Task: estimate the r2SCAN meta-GGA result for KCaI2Br in P1, no. 1 ((001)-plane biaxial strain: +3%, cell clamped out of plane).
Answer: static dielectric constant κ 6.4

Q: What does r2SCAN+D3(BJ)-ATM give for aluminum phosphide (AlP) in P4_2/mnm, no. 136 (-1.5% biaxial strain parallel to (100))?
A: The static dielectric constant κ is 9.3.
When unstrained AlP (F-43m) is measured, the static permittivity is 9.8 (compilation).

Q: What does r2SCAN meta-GGA give for BaPtTeO6 in P312, no. 149?
A: The static dielectric constant κ is 9.3.

Q: What does DFT (PBEsol) give for SrMgO2 in P4/nmm, no. 129 (constrained to the BaMgO2 lattice) (remark: doubtful: two programs disagree under PBEsol)?
A: The static dielectric constant κ is 70.2.

Q: What does DFT (PBEsol) give for Sr3Ca3SnS8 in R-3m, no. 166 (uniaxial [11-20] strain of +1.5%) (remark: doubtful)?
A: The static dielectric constant κ is 11.2.

Task: estimate the DFT (PBEsol) result for CaPbMo2O8 in I-4.
Answer: static dielectric constant κ 17.1

Task: estimate the r2SCAN meta-GGA result for CuCNS in P6_3mc, no. 186 (applied [0001]–[1-100] shear of +1.8%).
Answer: static dielectric constant κ 5.3

Task: estimate the DFT (PBEsol) result for Ga4Te3Se3 in P1, no. 1 (remark: doubtful).
Answer: static dielectric constant κ 13.9

Q: What does N12 give for half-Heusler HfCoBi in F-43m?
A: The static dielectric constant κ is 28.7.

Task: estimate the r2SCAN meta-GGA result for Zn2BN2Cl in C2/c.
Answer: static dielectric constant κ 8.9

Q: What does r2SCAN+D3(BJ)-ATM give for SiGeN2O in P1?
A: The static dielectric constant κ is 7.0.

Q: What does DFT (PBEsol) give for InAl4Sb5 in Imm2 (remark: doubtful)?
A: The static dielectric constant κ is 14.3.